DFT results

We ran vdW-DF on Pt5Ni3Ge2Si6 in Pm (+1.5% uniaxial strain along [100]) and found that its theoretical VBM–CBM gap is 0.00 eV.
When monoclinic ZrO₂ in P2₁/c is calculated with PBE, the theoretical VBM–CBM gap is 3.65 eV. Experiment gives it a band gap of 5.5 eV.
We ran PBEsol on WMoCSi in P3m1 ((0001) biaxial strain, ε∥ = +2%, ε⊥ = 0) and found that its theoretical VBM–CBM gap is 0.00 eV.
We ran HSE06 on rock-salt CaO and found that its theoretical VBM–CBM gap is 5.33 eV. In the lab, it shows a band gap of 7.09 eV (rock-salt).
When Sr₂TiSnO₆ in P4/mmm is calculated with revPBE+U, the theoretical VBM–CBM gap is 2.49 eV.
When RuCuAl₄ in Cmmm ((100) biaxial strain, ε∥ = -1.5%, ε⊥ = 0) is calculated with PBEsol, the theoretical VBM–CBM gap is 0.00 eV.
We ran HSE06@PBE on Mg₂HfSiO₆ in R3 (under uniaxial strain of +2.4% in the [0001] direction) and found that its theoretical VBM–CBM gap is 6.57 eV.
We ran PBEsol on Li₂La₂Zr₃Se₁₀ in I4/mmm (under an applied pressure of 4 GPa) and found that its theoretical VBM–CBM gap is 0.00 eV.